DFT results

Compound & Symmetry & System & Theory & Result & expt. \\
\hline
CsO$_2$Cl & Cmcm, no. 63 & -3% biaxial strain in the (100) plane & HSE06+BSE & binding energy of the lowest direct exciton 3.193 eV & - \\
Ta$_2$Li$_2$SeO$_3$ & P3m1, no. 156 & - & MACE-MPA-0 (machine-learned potential) & volume 11.8 Å³/atom & - \\
Ga$_2$InTe$_4$ & Pm, no. 6 & - & SCAN+rVV10 & density of states within about 0.4 eV of the Fermi level 0.178 states/eV per atom & - \\
NbTl$_2$O$_3$F & I4mm, no. 107 & - & DFT (PBEsol) & hole mass (harmonic mean over directions) 0.888 m_e & - \\
PtCr & P4/mmm, no. 123 & - & WC & density of states within about 0.4 eV of the Fermi level 0.918 states/eV per atom; largest spin moment on one atom 1.815 μB & PtCr (CuAu (L1_0) type, P4/mmm): ordered moment = 2.24 μB (for Cr, 298 K, neutron diffraction) \\
Ca$_6$As$_3$P & Cm, no. 8 & on the lattice of Sr6As3P & DFT-LDA & hole mass (harmonic mean over directions) 0.293 m_e & - \\
Ga$_5$In$_2$P$_7$ & R3m, no. 160 & +4.5% uniaxial strain along [0001] & LAK & calculated smallest direct gap 1.412 eV & - \\
indium fluoride & R$\bar{3}$c, no. 167 & - & HSE06@PBE & calculated smallest direct gap 6.395 eV & band gap = 8.2 eV \\
CdZrO3 & R-3 & at 6 GPa & DFT (r2SCAN) & calculated band gap 3.89 eV & - \\
Pd$_3$Pt$_2$Si$_4$ & P3m1, no. 156 & at 5 GPa & HISS & density of states within about 0.2 eV of the Fermi level 0.234 states/eV per atom & - \\
Co$_2$CaAs$_2$ & I4/mmm, no. 139 & - & DFT-LDA & density of states within about 0.2 eV of the Fermi level 0.668 states/eV per atom; spin polarisation near the Fermi level 3.30 %; largest spin moment on one atom 0.575 μB & ordered moment = 0.37 μB (for Co, 10 K, saturation magnetisation) \\
RbSbSeTe & R3m, no. 160 & on the lattice of KSbSeTe & B3PW91 & calculated smallest direct gap 2.311 eV & - \\